Calculated properties

DFT-PBE gives the (100) surface of LaSbOSe2 (space group P4/nmm) (6.1 Å film) an average nearest-neighbor distance of 2.521 Å, an extent of the slab's atomic coordinates along the surface normal of 4.020 Å and a closest atom–atom distance of 2.287 Å.
MACE-MPA-0 (machine-learned potential) predicts that the (001) surface of GeO2 (space group Pa-3) (7.1 Å film) has a specific surface energy of 1.16 J/m^2.
DFT-HSE06 predicts that InAlS<sub>3</sub> (space group Cm, no. 8) has a theoretical smallest direct gap of 2.785 eV.
Experimentally, AlRu (Pm-3m) has a = 2.992 Å (quoted from Fleischer et al.). DFT-PBEsol predicts that B2 AlRu has a lattice constant a of 2.980 Å.
DFT-r2SCAN predicts that CsRbZrCl6 (space group F-43m) has an atomic volume of 31.0 Å³ per atom.
DFT-PBE predicts that Sr<sub>2</sub>TiRuO<sub>6</sub> (space group I4/m, no. 87) has an atomic volume of 12.3 Å³ per atom.
DFT (LDA) gives the neutral point defect Ga<sub>Nb</sub> in lacunar spinel GaNb<sub>4</sub>Se<sub>8</sub> (26-atom simulation cell) a N(E) within ~0.4 eV of E<sub>F</sub> of 0.458 states/eV per atom.
DFT-PBEsol predicts that YScNb<sub>2</sub>O<sub>8</sub> (space group P2, no. 3) has a theoretical band gap E<sub>g</sub> of 3.36 eV.
DFT-PBEsol gives the (10-10) CoZnTe<sub>2</sub> surface (space group P-3m1, no. 164) (10.9 Å thick) a specific surface energy of 0.37 J/m^2.
DFT (LDA) gives Ba<sub>2</sub>Sr<sub>2</sub>Hf<sub>3</sub>ZrO<sub>12</sub> (space group P4mm, no. 99) (remark: doubtful) a harmonic mean of the directional hole effective masses of 1.204 m_0.
AM05 predicts that a neutral Be vacancy in LiBeAs (space group P4/nmm) (48-atom cell, from the pure elements) (remark: doubtful: it includes the strain energy of another functional's geometry) has a defect formation energy of 1.40 eV.
DFT-PBEsol predicts that the neutral point defect Sb<sub>Ga</sub> in InGaAsSb (space group P3m1, no. 156) (36-atom simulation cell) (remark: doubtful) has a total spin moment per cell of 0.407 μB and a maximum local spin moment of 0.029 μB.
DFT-PBE gives Zr4CN3 (space group Pm-3m) (remark: doubtful: it includes the strain energy of another functional's geometry) a ΔE<sub>mix</sub> vs. Fm-3m ZrN and Fm-3m ZrC of -35.33 meV per atom.
vdW-DF-C09 predicts that the (001) surface of AgCu (space group C2/m) (4.3 Å film) (remark: doubtful: it includes the strain energy of another functional's geometry) has a specific surface energy of 1.65 J/m^2.
PBE+D3(BJ) predicts that Mo<sub>4</sub>S<sub>5</sub>Se<sub>3</sub> (space group Pm, no. 6) has a Mo–neighbour distance averaged over the 6 closest atoms of 2.448 Å.
DFT-r2SCAN gives the point defect Sn<sub>Sb</sub> in Hf<sub>4</sub>CoIr<sub>3</sub>Sb<sub>4</sub> (space group P-43m, no. 215) (substitution level 1/8) an energy of substitution of 0.80 eV.
In the lab, Pb (Fm-3m) shows a volume of 30.32 Å³/atom (diffraction). rSCAN predicts that bcc metallic lead has an atomic volume of 31.1 Å³ per atom.
In the lab, Si0.5Ge0.5 (alloy, amorphous) shows an optical gap of 1.43 eV (film, hydrogenated a-Si,Ge:H, about 50 at.% Ge, magnetron sputtered, Tauc plot). DFT-HSE06 gives SiGe (space group P2<sub>1</sub>, no. 4) a theoretical band gap E<sub>g</sub> of 0.87 eV.
SevenNet-0 (machine-learned potential) gives a neutral vanadium-on-Nb antisite defect (site 4 of 4) in Ta<sub>3</sub>Nb<sub>4</sub>VN<sub>8</sub> (space group Cm, no. 8) (32-atom supercell, elemental reference states) a defect formation energy of 0.40 eV.
rev-vdW-DF2 predicts that a 2D sheet of 2H-molybdenum(IV) telluride (space group P6<sub>3</sub>/mmc, no. 194) (layer count 2) (remark: doubtful) has a harmonic mean of the directional hole effective masses of 8.410 m_0.
r2SCAN+rVV10 gives SnGe<sub>3</sub>Se<sub>4</sub> (space group P2<sub>1</sub>/m, no. 11) a theoretical smallest direct gap of 0.717 eV.
PET-OMAD-S (machine-learned potential) predicts that Pd<sub>8</sub>SnPb<sub>3</sub>Ge<sub>4</sub> (space group Cm, no. 8) has an incompressibility of 112 GPa.
DFT-PBEsol gives the (11-20) niobium subcarbide surface (space group P-3m1, no. 164) (7.8 Å thick) a WF of 3.43 eV.
r2SCAN+D3(BJ) predicts that a 2D sheet of cadmium(II) chloride (space group P-4m2, no. 115) (layer count 2) (remark: doubtful: the cell may not be fully relaxed) has a cleavage energy E<sub>cl</sub> of 0.20 J/m^2.